Relaxed structures from a DFT study of Cd on Ge's site in GeO2 (P3121)

They can include metastable forms and reference structures, such as a clean host or a free molecule. Learned potentials proposed many of the starting structures, and made any amorphous part.

A periodic cell (CdGe53O108, charge -2), relaxed in r2SCAN with forces of up to 0.18 eV/Å left:
162
Lattice="7.4813 -4.3193 -11.3487 0 8.6387 -11.3487 7.4813 4.3193 11.3487" pbc="T T T"
O 5.833 4.763 -19.428
O 8.091 2.491 -17.414
Ge 6.398 2.374 -17.001
O 5.754 3.946 -16.546
O 6.119 1.319 -15.606
O 8.727 5.633 -15.634
O 3.763 5.677 -15.639
Ge 7.17 -0.001 -15.114
Ge 4.775 4.332 -15.129
Ge 9.732 4.297 -15.083
O 6.275 7.232 -14.699
O 8.636 3.024 -14.566
O 11.211 7.288 -14.617
O 8.152 0.4 -13.708
O 5.826 4.653 -13.75
O 10.759 4.674 -13.69
Ge 6.458 6.223 -13.256
Ge 8.792 1.947 -13.177
Ge 11.426 6.231 -13.215
O 3.146 6.039 -12.762
O 8.142 6.015 -12.77
O 5.514 1.726 -12.709
O 5.678 6.938 -11.867
O 7.978 2.724 -11.814
O 10.607 6.932 -11.81
Ge 8.921 6.721 -11.35
Ge 3.947 6.965 -11.439
Ge 8.713 -1.791 -11.3
Ge 11.319 2.305 -11.281
Ge 6.308 2.475 -11.315
O 3.425 8.571 -11.169
O 8.124 -0.124 -10.962
O 5.649 4.049 -10.905
O 13.266 8.233 -10.86
O 10.726 3.895 -10.808
O 8.302 8.291 -10.85
O 13.567 5.546 -9.981
O 3.74 5.912 -9.993
O 8.237 -2.653 -9.898
O 11.113 1.236 -9.891
O 6.12 1.464 -9.884
O 8.717 5.68 -9.937
Ge 7.172 0.093 -9.489
Ge 4.661 4.508 -9.51
Cd 2.069 8.671 -9.459
Ge 12.299 8.663 -9.454
Ge 9.726 4.335 -9.428
Ge 7.315 8.659 -9.425
O 3.609 3.18 -8.982
O 0.889 6.949 -8.998
O 6.063 -1.144 -8.898
O 8.653 3.04 -8.922
O 6.262 7.351 -8.927
O 11.219 7.371 -8.928
O 8.191 0.411 -8.07
O 5.721 4.736 -8.107
O 10.734 4.722 -8.031
O 8.364 9.011 -8.046
O 3.46 8.786 -7.813
Ge 6.493 -2.304 -7.633
Ge 3.856 2.083 -7.617
Ge 1.311 6.117 -7.564
Ge 8.832 1.953 -7.542
Ge 6.354 6.273 -7.539
Ge 11.378 6.288 -7.549
O 8.148 -2.561 -7.095
O 10.504 1.704 -7.053
O 5.517 1.802 -7.111
O 13.046 6.031 -7.066
O 2.997 5.867 -7.046
O 8.03 6.002 -7.046
O 5.679 -1.699 -6.164
O 13.02 2.626 -6.179
O 3.018 2.672 -6.175
O 10.688 -1.739 -6.103
O 8.014 2.646 -6.136
O 5.514 6.85 -6.106
O 10.533 6.957 -6.146
Ge 4.003 -1.914 -5.698
Ge 9.001 -1.942 -5.676
Ge 1.35 2.384 -5.693
Ge 6.337 2.383 -5.657
Ge 11.361 2.37 -5.663
Ge 3.811 6.624 -5.681
Ge 8.859 6.71 -5.661
O 3.3 -0.366 -5.236
O 8.381 -0.365 -5.165
O 10.733 3.938 -5.163
O 8.201 8.263 -5.169
O 0.721 3.927 -5.136
O 5.68 3.906 -5.095
O 3.273 8.187 -5.089
O 6.182 1.23 -4.334
O 1.188 1.278 -4.328
O 11.189 1.292 -4.275
O 8.689 5.658 -4.252
O 3.62 5.581 -4.249
O 6.243 10.006 -4.226
Ge 2.258 -0.029 -3.847
Ge 7.279 -0.046 -3.826
Ge 12.249 -0.023 -3.774
Ge 9.719 4.317 -3.771
Ge 4.636 4.246 -3.704
Ge 7.247 8.651 -3.728
O 8.676 2.985 -3.291
O 13.591 2.992 -3.307
O 11.175 7.351 -3.281
O 8.711 11.594 -3.322
O 3.645 2.91 -3.161
O 6.167 7.351 -3.237
O 3.262 0.308 -2.447
O 8.203 0.371 -2.374
O 5.702 4.677 -2.356
O 10.725 4.706 -2.375
O 8.319 8.993 -2.368
O 13.21 0.369 -2.345
Ge 8.832 1.934 -1.878
Ge 13.843 1.948 -1.9
Ge 6.322 6.244 -1.872
Ge 11.335 6.284 -1.884
Ge 8.954 10.576 -1.891
Ge 3.762 1.835 -1.728
O 0.571 1.85 -1.475
O 10.507 1.703 -1.388
O 8.002 6.025 -1.391
O 5.619 10.325 -1.391
O 5.48 1.671 -1.337
O 2.979 5.984 -1.337
O 13.016 2.641 -0.498
O 7.996 2.652 -0.504
O 5.495 6.89 -0.455
O 10.49 6.96 -0.491
O 8.091 11.258 -0.506
O 2.942 2.69 -0.423
Ge 6.333 2.376 0.028
Ge 11.353 2.392 0.003
Ge 8.818 6.733 0.008
Ge 6.445 10.98 0.044
O 5.693 3.929 0.542
O 10.712 3.959 0.482
O 8.2 8.288 0.531
O 11.21 1.318 1.39
O 8.64 5.645 1.389
O 6.282 1.359 1.464
Ge 9.726 4.359 1.892
Ge 4.674 4.217 1.964
Ge 7.197 8.628 1.959
O 8.729 3.016 2.427
O 6.138 7.259 2.35
O 3.719 2.849 2.476
O 10.754 4.816 3.241
O 5.7 4.657 3.336
O 8.138 8.793 3.445
Ge 8.96 1.948 3.813
Ge 6.348 6.23 3.765
Ge 3.991 1.732 3.859
O 10.651 1.723 4.246
O 5.722 1.746 4.288
O 8.013 5.962 4.276
O 8.175 2.618 5.247
Ge 6.483 2.411 5.712
O 5.851 3.977 6.221

A periodic cell (CdGe23O48, charge +4), relaxed in r2SCAN with forces of up to 0.61 eV/Å left:
72
Lattice="-4.9875 -8.6387 0 -9.9751 0 0 0 0 -11.3487" pbc="T T T"
Ge -8.744 -6.354 -11.285
O -1.549 -0.309 -10.986
O -4.202 -4.36 -10.869
O -6.633 -0.237 -10.867
O -9.4 -4.795 -10.841
O -7.979 -0.265 -10.079
O -8.804 -7.535 -9.923
O -10.981 -2.73 -9.782
O -6.153 -2.707 -9.819
Ge -5.269 -4.233 -9.47
Ge -2.486 -0.031 -9.541
O -13.022 -7.815 -9.395
Ge -10.246 -4.275 -9.397
O -6.24 -5.645 -9.102
O -3.504 -1.421 -8.999
O -11.503 -5.434 -8.942
Cd -5.435 -0.428 -8.795
O -6.593 -8.259 -8.092
O -12.196 -8.041 -8.057
O -9.055 -4.246 -8.089
O -4.264 -4.003 -8.039
Ge -6.101 -6.631 -7.635
Ge -11.438 -6.441 -7.522
Ge -3.531 -2.5 -7.549
O -9.799 -7.051 -7.131
O -4.471 -6.768 -7.03
O -1.955 -2.795 -6.905
Ge -8.661 -3.363 -6.652
O -6.956 -3.01 -6.687
O -4.652 -1.525 -6.545
O -7.147 -6.004 -6.351
O -9.461 -1.885 -6.173
O -12.06 -5.804 -6.034
Ge -8.76 -6.428 -5.837
Ge -6.086 -1.934 -5.564
Ge -1.152 -1.932 -5.586
Ge -3.747 -6.164 -5.548
O -9.261 -4.684 -5.375
O -6.794 -0.353 -5.261
O -1.786 -0.337 -5.248
O -4.36 -4.593 -5.043
O -8.865 -7.336 -4.345
O -13.86 -7.308 -4.218
O -11.272 -2.979 -4.166
O -6.102 -2.748 -3.99
Ge -7.767 -8.623 -3.825
Ge -10.251 -4.35 -3.807
Ge -7.794 -0.014 -3.83
Ge -5.32 -4.269 -3.617
O -11.176 -5.786 -3.47
O -8.728 -1.452 -3.405
O -3.69 -1.434 -3.369
O -6.429 -5.54 -3.186
O -9.115 -4.08 -2.501
O -11.824 -8.306 -2.386
O -6.806 -8.27 -2.397
O -4.133 -3.994 -2.202
Ge -11.129 -6.746 -1.974
Ge -8.516 -2.497 -2.002
Ge -6.284 -6.694 -1.836
Ge -3.519 -2.263 -1.833
O -4.579 -6.757 -1.362
O -6.878 -2.814 -1.382
O -9.542 -7.086 -1.325
O -1.927 -2.706 -1.253
Ge -3.71 -5.332 -0.865
O -12.006 -5.764 -0.77
O -9.263 -1.794 -0.573
O -4.481 -1.526 -0.557
O -7.081 -6.063 -0.41
Ge -6.133 -1.925 -0.082
Ge -10.908 -1.925 -0.008

A periodic cell (CdGe53O108, charge +4), relaxed in r2SCAN with forces of up to 0.25 eV/Å left:
162
Lattice="7.4813 -4.3193 -11.3487 0 8.6387 -11.3487 7.4813 4.3193 11.3487" pbc="T T T"
O 7.991 2.483 -17.486
Ge 6.293 2.433 -16.963
O 5.737 4.015 -16.504
O 8.603 5.6 -15.626
O 3.709 5.733 -15.574
O 6.272 1.401 -15.5
Ge 9.728 4.322 -15.199
Ge 7.222 0.01 -15.118
Ge 4.715 4.375 -15.09
O 8.756 2.893 -14.735
O 11.211 7.19 -14.636
O 6.116 7.345 -14.641
O 10.74 4.589 -13.778
O 5.745 4.721 -13.701
O 8.333 0.314 -13.647
Ge 11.448 6.126 -13.251
Ge 6.394 6.294 -13.251
Ge 8.902 2.076 -13.198
O 5.564 1.703 -12.751
O 8.059 6.007 -12.77
O 3.009 5.958 -12.729
Ge 8.759 -0.997 -12.244
O 7.988 2.769 -11.888
O 10.644 6.831 -11.855
O 5.546 7 -11.85
Ge 6.322 2.47 -11.362
Ge 8.97 6.633 -11.401
Ge 3.88 6.685 -11.416
O 8.257 -0.072 -10.882
O 5.656 4.042 -10.919
O 10.746 3.975 -10.898
O 13.231 8.243 -10.879
O 8.454 8.265 -10.943
O 3.406 8.366 -10.8
O 2.051 8.345 -9.979
O 11.199 1.397 -9.919
O 6.149 1.453 -9.924
O 8.733 5.66 -9.943
O 13.82 5.723 -9.802
O 3.861 5.885 -9.814
Ge 7.188 0.103 -9.47
Ge 9.761 4.307 -9.46
Ge 4.732 4.357 -9.457
Ge 7.545 8.581 -9.503
Ge 12.24 8.629 -9.462
O 6.248 -1.33 -9.086
O 8.703 2.985 -8.988
O 3.646 3.069 -8.985
O 6.508 7.197 -8.979
O 11.242 7.266 -8.968
Cd 4.606 8.202 -8.752
O 8.205 0.393 -8.065
O 5.819 4.595 -8.079
O 13.258 9.042 -8.075
O 10.765 4.647 -8.049
O 8.387 8.956 -8.029
O 2.859 9.22 -7.971
Ge 6.335 -2.313 -7.608
Ge 8.87 1.949 -7.566
Ge 3.874 1.961 -7.621
Ge 11.384 6.217 -7.562
Ge 6.534 6.092 -7.542
O 8.006 -2.507 -7.078
O 5.524 1.717 -7.079
O 10.53 1.663 -7.05
O 5.29 10.246 -7.09
O 13.022 5.922 -6.963
O 8.128 5.855 -6.932
O 2.996 5.707 -6.786
Ge 1.3 5.334 -6.644
O 5.37 7.056 -6.568
O 5.537 -1.588 -6.205
O 8.041 2.641 -6.167
O 3 2.695 -6.25
O 10.592 6.956 -6.163
O 13.012 2.601 -6.126
O 10.399 -1.536 -6
Ge 1.399 2.262 -5.719
Ge 6.364 2.431 -5.7
Ge 3.894 -1.855 -5.636
Ge 8.701 -1.864 -5.597
Ge 11.328 2.361 -5.638
Ge 3.928 6.662 -5.6
Ge 8.963 6.679 -5.589
O 0.839 4.023 -5.251
O 3.23 8.246 -5.275
O 3.195 -0.302 -5.157
O 5.766 4.04 -5.248
O 8.211 8.229 -5.239
O 8.113 -0.289 -5.131
O 10.697 3.923 -5.139
O 6.116 9.851 -4.326
O 11.175 1.3 -4.228
O 1.205 1.416 -4.205
O 6.115 1.456 -4.24
O 8.746 5.68 -4.163
O 3.867 5.739 -4.114
Ge 12.175 -0.087 -3.824
Ge 4.85 4.308 -3.76
Ge 7.231 8.582 -3.814
Ge 2.204 0.01 -3.732
Ge 7.109 0.094 -3.736
Ge 9.724 4.287 -3.709
O 3.754 2.975 -3.393
O 13.71 2.972 -3.378
O 6.239 7.201 -3.35
O 11.194 7.318 -3.297
O 8.647 11.624 -3.29
O 8.633 3.003 -3.211
O 13.27 0.296 -2.473
O 10.791 4.659 -2.351
O 8.236 8.968 -2.417
O 3.154 0.415 -2.305
O 8.116 0.381 -2.323
O 5.816 4.605 -2.32
Ge 13.746 1.887 -1.951
Ge 3.871 1.98 -1.936
Ge 6.435 6.203 -1.898
Ge 11.361 6.255 -1.888
Ge 8.812 10.541 -1.904
Ge 8.815 1.916 -1.832
O 10.488 1.652 -1.37
O 0.481 1.868 -1.428
O 8.097 5.997 -1.387
O 5.443 1.591 -1.278
O 3.017 5.953 -1.308
O 5.62 10.188 -1.349
O 2.963 2.922 -0.721
O 12.958 2.64 -0.581
O 5.587 6.931 -0.527
O 10.56 6.959 -0.477
O 8.059 11.233 -0.474
O 7.993 2.553 -0.396
Ge 11.315 2.374 0.01
Ge 3.932 6.732 0.008
Ge 8.891 6.702 0.021
Ge 6.389 10.979 0.04
Ge 6.331 2.282 0.081
O 10.707 3.948 0.502
O 8.235 8.265 0.514
O 5.669 3.826 0.562
O 6.23 1.084 1.429
O 11.191 1.323 1.422
O 8.664 5.658 1.426
Ge 4.673 4.336 1.913
Ge 9.688 4.307 1.894
Ge 7.234 8.578 1.927
O 2.006 0.793 2.029
O 8.675 2.953 2.392
O 3.539 3.07 2.401
O 6.131 7.294 2.409
O 5.685 4.637 3.322
O 10.693 4.716 3.296
O 8.347 8.747 3.307
Ge 8.906 1.935 3.812
Ge 6.293 6.214 3.801
Ge 3.649 2.188 3.899
O 10.561 1.742 4.33
O 7.966 5.929 4.304
O 7.93 2.55 5.138
Ge 6.271 2.273 5.623
O 5.638 3.848 6.083

A periodic cell (CdGe23O48, charge +4), relaxed in r2SCAN with forces of up to 0.21 eV/Å left:
72
Lattice="-4.9875 -8.6387 0 -9.9751 0 0 0 0 -11.3487" pbc="T T T"
Ge -13.319 -6.293 -11.307
O -9.153 -4.737 -10.881
O -4.163 -4.685 -10.864
O -1.573 -0.386 -10.85
O -13.66 -7.68 -10.169
O -11.348 -3.139 -10.186
O -8.752 -7.387 -10.12
O -5.842 -3.041 -10.068
Cd -7.978 -2.762 -10.118
Ge -10.632 -4.705 -9.86
O -12.474 -8.377 -9.664
Ge -2.734 -0.058 -9.539
Ge -5.012 -4.408 -9.256
O -11.799 -5.868 -9.235
O -3.737 -1.415 -9.053
O -6.196 -5.65 -9.009
O -12.445 -8.3 -8.242
O -9.777 -4.568 -8.234
O -9.086 -3.267 -8.234
O -6.854 -8.245 -8.065
O -4.071 -3.954 -7.872
Ge -11.557 -6.79 -7.702
Ge -6.291 -6.674 -7.553
Ge -3.542 -2.284 -7.533
O -9.864 -7.056 -7.217
O -1.862 -2.39 -7.04
O -4.689 -6.774 -6.881
O -6.939 -2.74 -6.676
O -7.37 -5.775 -6.48
Ge -8.652 -3.015 -6.497
O -12.115 -5.947 -6.265
O -4.42 -1.529 -6.197
Ge -8.981 -6.206 -5.955
O -9.42 -1.583 -5.869
Ge -3.755 -6.078 -5.572
Ge -1.206 -1.585 -5.626
O -9.398 -4.409 -5.478
Ge -6.01 -1.746 -5.51
O -6.758 -8.602 -5.261
O -6.727 -0.175 -5.18
O -4.169 -4.45 -5
O -8.946 -7 -4.38
O -11.422 -2.708 -4.254
O -13.796 -7.143 -4.166
O -6.184 -2.683 -4.002
Ge -7.771 -8.218 -3.858
Ge -10.302 -3.981 -3.831
Ge -12.648 -8.396 -3.727
Ge -5.227 -4.113 -3.648
O -3.732 -1.025 -3.414
O -11.224 -5.383 -3.343
O -6.203 -5.477 -3.192
O -8.609 -1.107 -3.099
O -9.014 -3.809 -2.653
O -6.728 -8.069 -2.429
O -11.597 -8.017 -2.36
O -4.317 -3.585 -2.128
Ge -3.283 -2.012 -2.057
Ge -10.888 -6.468 -1.98
Ge -5.91 -6.616 -1.868
Ge -8.332 -2.356 -1.928
O -1.633 -2.44 -1.651
O -9.201 -6.749 -1.587
O -4.213 -6.773 -1.423
O -6.864 -2.889 -1.09
O -11.665 -5.829 -0.458
O -4.135 -1.673 -0.523
O -6.715 -5.946 -0.431
Ge -5.218 -3.069 -0.435
O -9.211 -1.893 -0.394
Ge -8.405 -6.277 -0.086
Ge -10.978 -1.933 -0.073

A periodic cell (CdGe23O48, charge +1, atomic moments summing to 0.9 μB), relaxed in r2SCAN with forces of up to 0.52 eV/Å left:
72
Lattice="-4.9875 -8.6387 0 -9.9751 0 0 0 0 -11.3487" pbc="T T T"
Ge -8.566 -6.102 -11.314
Ge -6.005 -1.743 -11.042
O -4.313 -4.608 -10.931
O -8.987 -4.489 -10.772
O -1.699 -0.426 -10.764
O -11.337 -8.597 -10.161
O -11.463 -3.165 -10.058
O -8.783 -7.251 -9.954
O -13.482 -7.177 -9.933
O -6.205 -2.876 -9.747
Cd -9.552 -0.274 -9.588
Ge -7.802 -8.606 -9.456
Ge -5.195 -4.306 -9.446
Ge -10.055 -4.073 -9.398
O -11.069 -5.613 -9.273
O -6.293 -5.592 -8.96
O -9.149 -2.272 -8.998
O -3.804 -1.315 -8.934
O -11.196 -8.551 -8.807
O -6.578 -8.25 -8.21
O -4.129 -4.006 -8.069
Ge -10.933 -6.716 -7.958
O -9.337 -4.392 -7.747
Ge -6.148 -6.647 -7.552
Ge -3.575 -2.421 -7.552
Ge -8.667 -2.787 -7.353
O -9.423 -7.15 -7.13
O -4.502 -7.021 -7.083
O -1.889 -2.564 -7.078
O -6.943 -2.725 -7.034
O -11.891 -6.298 -6.526
O -7.029 -6.014 -6.187
O -4.435 -1.77 -6.164
O -9.402 -1.712 -6.146
Ge -13.496 -6.315 -5.797
Ge -8.722 -6.263 -5.737
Ge -6.096 -2.027 -5.643
Ge -1.113 -1.868 -5.642
O -4.13 -4.743 -5.233
O -9.171 -4.641 -5.175
O -6.7 -0.446 -5.18
O -1.808 -0.317 -5.192
O -13.611 -7.269 -4.32
O -8.861 -7.273 -4.293
O -6.279 -3.113 -4.271
O -11.221 -2.906 -4.227
Ge -12.624 -8.609 -3.76
Ge -7.819 -8.596 -3.785
Ge -5.198 -4.439 -3.843
Ge -10.129 -4.202 -3.75
O -6.203 -5.794 -3.357
O -11.174 -5.562 -3.377
O -3.937 -1.264 -3.328
O -8.723 -1.242 -3.208
O -11.638 -8.173 -2.36
O -4.386 -3.92 -2.355
O -6.831 -8.293 -2.349
O -9.137 -3.83 -2.319
Ge -6.091 -6.758 -1.877
Ge -11.063 -6.563 -1.932
Ge -3.795 -2.324 -1.931
Ge -8.615 -2.236 -1.76
O -2.098 -2.588 -1.522
O -9.415 -6.785 -1.352
O -4.436 -7.015 -1.336
O -6.984 -2.151 -1.087
O -11.962 -5.789 -0.643
O -6.884 -6.021 -0.48
O -9.617 -1.644 -0.433
O -4.417 -1.55 -0.426
Ge -1.331 -2.058 -0.059
Ge -3.581 -6.174 -0.009

A periodic cell (CdGe23O48, charge +1, atomic moments summing to 0.8 μB), relaxed in r2SCAN with forces of up to 0.47 eV/Å left:
72
Lattice="-4.9875 -8.6387 0 -9.9751 0 0 0 0 -11.3487" pbc="T T T"
Ge -8.725 -6.27 -11.343
Ge -11.069 -2.012 -11.274
O -9.362 -4.729 -10.821
O -4.21 -4.542 -10.809
O -1.717 -0.42 -10.838
O -6.375 -2.826 -10.062
O -8.83 -7.371 -9.961
O -11.408 -3.102 -9.921
Cd -11.352 -8.475 -9.456
Ge -5.347 -4.147 -9.509
Ge -7.655 -8.581 -9.428
Ge -10.338 -4.401 -9.383
O -8.784 -0.109 -9.148
O -6.3 -5.544 -9.005
O -9.174 -1.388 -9.025
O -3.783 -1.205 -8.907
O -11.208 -5.831 -8.829
O -6.632 -8.139 -8.062
O -9.265 -3.926 -8.056
O -4.345 -3.829 -8.093
Ge -5.984 -6.565 -7.588
Ge -3.604 -2.332 -7.56
Ge -8.635 -2.38 -7.536
O -11.308 -8.333 -7.445
Ge -10.876 -6.672 -7.258
O -4.272 -6.727 -7.197
O -1.926 -2.619 -7.11
O -6.932 -2.542 -7.142
O -9.127 -6.628 -7.046
O -6.658 -5.934 -6.064
O -9.42 -1.685 -6.125
O -4.399 -1.694 -6.117
O -11.802 -5.843 -6.003
Ge -13.493 -6.22 -5.679
Ge -11.098 -1.986 -5.668
Ge -6.099 -1.873 -5.714
Ge -8.341 -6.122 -5.567
O -1.75 -0.408 -5.205
O -4.11 -4.667 -5.068
O -9.053 -4.595 -5.068
O -6.765 -0.403 -5.068
O -13.894 -7.36 -4.382
O -8.72 -7.285 -4.278
O -11.315 -3.067 -4.295
O -6.254 -3 -4.328
Ge -10.259 -4.386 -3.791
Ge -5.299 -4.366 -3.831
Ge -7.919 -0.064 -3.801
Ge -2.797 -0.066 -3.844
O -11.291 -5.744 -3.376
O -3.804 -1.444 -3.361
O -6.429 -5.597 -3.296
O -8.963 -1.381 -3.276
O -11.889 -8.289 -2.434
O -6.836 -8.337 -2.387
O -4.192 -4.079 -2.28
O -9.353 -4.042 -2.316
Ge -11.189 -6.775 -1.94
Ge -6.307 -6.734 -1.936
Ge -8.677 -2.476 -1.909
Ge -3.542 -2.368 -1.895
O -6.963 -2.754 -1.568
O -4.601 -6.81 -1.472
O -9.558 -7.028 -1.353
O -1.907 -2.675 -1.377
Ge -3.779 -5.384 -0.895
O -12.079 -5.828 -0.71
O -7.067 -6.022 -0.522
O -4.442 -1.793 -0.532
O -9.399 -1.837 -0.43
Ge -6.194 -1.882 -0.239
O -6.75 -0.265 -0.02

A periodic cell (CdGe23O48, charge +3, atomic moments summing to 0.9 μB), relaxed in r2SCAN with forces of up to 0.17 eV/Å left:
72
Lattice="-4.9875 -8.6387 0 -9.9751 0 0 0 0 -11.3487" pbc="T T T"
O -7.196 -0.546 -10.993
O -9.338 -4.649 -10.902
O -1.844 -0.355 -10.917
O -4.064 -4.579 -10.732
Cd -11.102 -7.514 -10.41
O -8.823 -7.276 -9.978
O -6.394 -3.058 -9.922
O -11.277 -2.896 -9.865
Ge -7.753 -8.63 -9.457
Ge -5.26 -4.307 -9.442
Ge -10.247 -4.239 -9.444
O -6.234 -5.722 -9.062
O -11.169 -5.715 -8.961
O -3.873 -1.257 -8.948
O -8.212 -1.107 -8.773
O -13.012 -8.54 -8.238
O -11.537 -8.323 -8.131
O -6.715 -8.269 -8.083
O -9.12 -3.898 -8.137
O -4.281 -3.923 -8.03
Ge -6.116 -6.688 -7.586
Ge -3.621 -2.359 -7.579
Ge -11.081 -6.653 -7.419
Ge -8.459 -2.461 -7.408
O -1.927 -2.612 -7.153
O -4.436 -6.805 -7.092
O -9.419 -6.978 -7.021
O -6.839 -2.792 -6.88
O -6.917 -6.007 -6.17
O -9.426 -1.617 -6.225
O -11.974 -5.947 -6.124
O -4.36 -1.679 -6.116
Ge -1.137 -1.898 -5.75
Ge -8.563 -6.27 -5.625
Ge -3.675 -6.236 -5.62
Ge -5.996 -1.953 -5.556
O -9.223 -4.676 -5.264
O -6.767 -0.402 -5.233
O -1.79 -0.344 -5.233
O -4.2 -4.663 -5.027
O -13.825 -7.361 -4.276
O -11.292 -2.938 -4.334
O -8.799 -7.316 -4.211
O -6.188 -2.918 -4.078
Ge -10.269 -4.287 -3.894
Ge -7.791 -0.07 -3.824
Ge -2.817 -0.091 -3.83
Ge -5.318 -4.385 -3.714
O -11.316 -5.654 -3.478
O -6.392 -5.705 -3.334
O -8.796 -1.422 -3.338
O -3.853 -1.436 -3.313
O -11.73 -8.292 -2.454
O -6.832 -8.394 -2.376
O -9.339 -4.04 -2.418
O -4.266 -4.077 -2.173
Ge -11.106 -6.696 -2.098
Ge -6.227 -6.813 -1.959
Ge -8.674 -2.481 -1.926
Ge -3.722 -2.312 -1.801
O -4.54 -6.847 -1.433
O -7.032 -2.847 -1.399
O -2.107 -2.74 -1.282
O -9.632 -7.044 -1.181
Ge -3.748 -5.397 -0.866
O -12.04 -5.929 -0.742
O -6.968 -5.978 -0.585
O -9.512 -1.76 -0.552
O -4.647 -1.656 -0.474
Ge -8.593 -6.159 -0.027
Ge -6.329 -2.03 -0.003
Ge -1.18 -1.93 -0.005

A periodic cell (CdGe53O108, charge +3, atomic moments summing to 0.9 μB), relaxed in r2SCAN:
162
Lattice="7.4813 -4.3193 -11.3487 0 8.6387 -11.3487 7.4813 4.3193 11.3487" pbc="T T T"
O 8.04 2.682 -17.578
Ge 6.386 2.382 -17.005
O 5.747 3.932 -16.504
O 3.67 5.619 -15.627
O 8.562 5.58 -15.635
O 6.341 1.368 -15.54
Ge 9.656 4.287 -15.17
Ge 7.198 -0.091 -15.138
Ge 4.693 4.283 -15.12
O 8.703 2.851 -14.71
O 11.097 7.215 -14.653
O 6.083 7.325 -14.601
O 10.605 4.614 -13.723
O 5.687 4.664 -13.71
O 8.282 0.246 -13.58
Ge 8.864 2.003 -13.192
Ge 6.267 6.246 -13.207
Ge 11.272 6.177 -13.23
O 5.515 1.66 -12.755
O 2.969 5.814 -12.775
O 7.944 6.018 -12.729
Ge 8.719 -1.061 -12.248
O 7.959 2.664 -11.86
O 5.399 6.921 -11.814
O 10.469 6.913 -11.846
Ge 6.281 2.408 -11.354
Ge 3.73 6.542 -11.366
Ge 13.763 6.67 -11.367
Ge 11.335 2.361 -11.283
Ge 8.802 6.693 -11.345
O 2.854 8.048 -11.005
O 10.663 3.922 -10.859
O 5.664 3.97 -10.857
O 8.192 8.277 -10.858
O 13.161 8.256 -10.892
O 8.373 -0.248 -10.769
O 6.14 1.331 -9.961
O 11.143 1.303 -9.873
O 3.591 5.592 -9.889
O 8.634 5.653 -9.928
O 13.66 5.685 -9.895
Ge 7.209 0.039 -9.451
Ge 12.194 8.619 -9.455
Ge 4.685 4.292 -9.418
Ge 9.683 4.329 -9.434
Ge 7.231 8.615 -9.431
O 6.234 -1.369 -9.062
O 8.658 2.982 -8.95
O 3.684 2.934 -8.935
O 11.19 7.273 -8.943
O 6.114 7.351 -8.943
O 1.716 7.554 -8.828
O 1.908 8.76 -8.282
O 10.736 4.657 -8.057
O 3.397 8.937 -8.096
O 13.255 8.999 -8.087
O 8.217 0.368 -8.047
O 5.722 4.689 -8.048
O 8.201 9.008 -8.029
Ge 6.32 -2.36 -7.597
Ge 6.368 6.25 -7.568
Ge 3.895 1.875 -7.54
Ge 8.865 1.931 -7.548
Ge 1.489 6.204 -7.481
Ge 11.374 6.214 -7.542
O 8 -2.498 -7.087
O 10.539 1.653 -7.061
O 8.048 6.014 -7.117
O 5.57 1.651 -7.046
O 13.034 5.933 -7.002
O 3.116 5.905 -6.944
O 5.515 -1.67 -6.192
O 10.543 6.918 -6.154
O 5.586 6.984 -6.155
O 10.432 -1.658 -6.082
O 3.091 2.58 -6.132
O 8.056 2.595 -6.127
O 13.039 2.589 -6.097
Ge 3.856 -1.962 -5.676
Ge 6.377 2.384 -5.656
Ge 11.347 2.351 -5.652
Ge 8.863 6.679 -5.694
Ge 8.73 -1.902 -5.61
Ge 1.434 2.322 -5.632
Ge 3.945 6.723 -5.605
O 3.203 -0.405 -5.176
O 10.738 3.931 -5.184
O 5.774 3.988 -5.219
O 8.2 8.233 -5.199
O 3.195 8.28 -5.233
O 8.165 -0.332 -5.091
O 0.842 3.911 -5.09
O 11.143 1.283 -4.254
O 8.645 5.614 -4.299
O 1.193 1.292 -4.218
O 6.129 1.4 -4.193
O 3.76 5.717 -4.172
O 6.148 9.881 -4.245
Ge 2.192 -0.096 -3.77
Ge 12.135 -0.092 -3.792
Ge 9.699 4.299 -3.805
Ge 4.801 4.352 -3.804
Ge 7.18 8.524 -3.792
Ge 7.125 0.024 -3.708
O 3.693 3.023 -3.412
O 8.675 2.942 -3.336
O 13.558 2.999 -3.285
O 6.138 7.191 -3.296
O 11.153 7.247 -3.314
O 8.63 11.548 -3.27
O 3.234 0.35 -2.395
O 13.16 0.283 -2.391
O 10.684 4.641 -2.378
O 8.158 8.88 -2.374
O 8.115 0.382 -2.291
O 5.735 4.596 -2.324
Ge 3.868 1.946 -2.059
Ge 8.882 1.919 -1.924
Ge 13.673 1.876 -1.909
Ge 6.356 6.19 -1.854
Ge 11.313 6.21 -1.893
Ge 8.777 10.447 -1.887
O 10.519 1.642 -1.368
O 0.425 1.819 -1.443
O 8.022 5.947 -1.367
O 5.451 10.23 -1.377
O 2.98 5.892 -1.276
O 5.343 1.61 -1.143
O 2.914 2.708 -0.717
O 12.952 2.637 -0.502
O 8.057 2.698 -0.545
O 5.511 6.889 -0.465
O 10.517 6.911 -0.48
O 7.956 11.162 -0.505
Ge 11.295 2.379 0.044
Ge 6.436 2.462 -0.008
Ge 8.846 6.679 0.014
O 10.663 3.949 0.502
O 5.69 3.954 0.529
O 8.178 8.247 0.459
Cd 3.901 1.096 0.973
O 6.17 1.328 1.37
O 11.143 1.323 1.447
O 8.642 5.658 1.444
Ge 9.682 4.323 1.923
Ge 7.201 8.64 1.867
Ge 4.746 4.345 1.97
O 3.78 2.873 2.412
O 8.63 2.983 2.39
O 6.185 7.326 2.446
O 8.319 9.076 3.18
O 10.715 4.638 3.321
O 5.747 4.677 3.362
Ge 8.864 1.931 3.792
Ge 6.385 6.261 3.839
Ge 3.851 1.956 3.971
O 5.524 1.65 4.333
O 10.533 1.668 4.261
O 8.064 6.03 4.302
O 8.044 2.607 5.208
Ge 6.4 2.322 5.739
O 5.688 3.87 6.173
